Calculated properties

- InYAl2N4 (P-42m): PBEsol elastic constant C13 131.9 GPa, elastic constant C33 217.8 GPa, elastic constant C44 63.06 GPa, Poisson's ratio (Hill average) 0.342, longitudinal speed of sound in a polycrystal 6.829 km/s, transverse speed of sound in a polycrystal 3.346 km/s
- Al2CuInO4 (P-6m2, No. 187), on the lattice of InCuGa2O4: r2SCAN (remark: without LO-TO splitting) highest zone-center phonon 732 cm⁻¹
- ordered Mg0.5Cd0.5S0.25Se0.25Te0.5 (Pmm2, No. 25), +0.5% biaxial strain in the (001) plane: PBE hole mass (harmonic mean over directions) 0.315 m_e, energy relative to the unstrained cell 0.159 meV/atom, mean in-plane stress, positive in tension 0.206 GPa
- VHfS4 (Pc, No. 7): PBE theoretical band gap 0.00 eV
- CsCl-type ZnLa (Pm-3m, No. 221): PBE formation energy -0.31 eV per atom; vs observed: formation enthalpy -59.99 kJ/mol, or -0.3109 eV/atom (powder, 298 K, solution calorimetry in liquid tin)
- Sn2Cu3Ag3 (Pmm2, No. 25), at 10 GPa: PBEsol longest distance from Ag to its first shell of neighbours 2.917 Å, change in volume -7.087 %
- LiCl (Pm-3m, No. 221): WC theoretical band gap 4.27 eV; vs observed: LiCl (rock salt, Fm-3m): band gap 9.4 eV (mostly low-temperature values)
- wurtzite GaAs (P63mc, No. 186): LDA lowest optical phonon at the zone centre (negative if imaginary) 56.67 cm⁻¹
- CdI2-type HfS2: GW (G0W0 from LDA) theoretical band gap 1.88 eV; vs observed: band gap 2.0 eV (indirect)
- GeSi3C3Sn (P3m1, No. 156), +0.75% biaxial strain in the (10-10) plane: PBEsol density of states within about 0.2 eV of the Fermi level 0.154 states/eV per atom, energy relative to the unstrained cell 1.422 meV/atom, mean in-plane stress, positive in tension 2.287 GPa
- Ge2VSbTe5 (P3m1, No. 156), +1.6% biaxial strain in the (0001) plane, other dimensions held: rev-vdW-DF2 density of states within about 0.2 eV of the Fermi level 0.446 states/eV per atom, spin polarisation near the Fermi level 90.03 %, largest spin moment on one atom 2.119 μB, energy relative to the unstrained cell 4.486 meV/atom, mean in-plane stress, positive in tension 1.622 GPa
- Mo2NbHf2C5 (I4/mmm, No. 139): PET-MAD-S 1.6 (machine-learned potential) bulk modulus 256 GPa